tetragonal Sc2In3Al2N7 [I4mm]; PET-OMat-S (machine-learned potential) (remark: without LO-TO splitting); top optical phonon 751 cm⁻¹
tetragonal AlSr2NbO6 [P4/mmm]; MACE-MPA-0 (machine-learned potential); bulk modulus 158 GPa
orthorhombic MoRu2Al6 [Fmmm], -1% biaxial strain in the (001) plane; SevenNet-l3i5 (machine-learned potential); energy relative to the unstrained cell 2.023 meV/atom; mean in-plane stress, positive in tension -2.250 GPa
Ti3S4SeTe [P3m1], at 8 GPa; DFT-LDA; density of states within about 0.2 eV of the Fermi level 0.349 states/eV per atom
hexagonal NbCoAl [P-62m]; DFT (r2SCAN); energy of formation -0.3 eV per atom
orthorhombic Al4PAs3 [Amm2]; GFN1-xTB (tight binding); shear modulus (Hill average) 30.39 GPa; Young's modulus (Hill average) 79.41 GPa; Poisson's ratio (Hill average) 0.307; Vickers hardness (empirical estimate) 4.588 GPa; longitudinal speed of sound in a polycrystal 5.576 km/s; transverse speed of sound in a polycrystal 2.944 km/s
Cu3Au-type Ni3In; hybrid DFT (HSE06); computed band gap 0.0 eV [experimental value: Ni3In (P63/mmc): band gap = 0 eV (a metal, no gap)]
orthorhombic PbSiC2 [Pmm2], at 2 GPa; rev-vdW-DF2; volume 15 Å³ per atom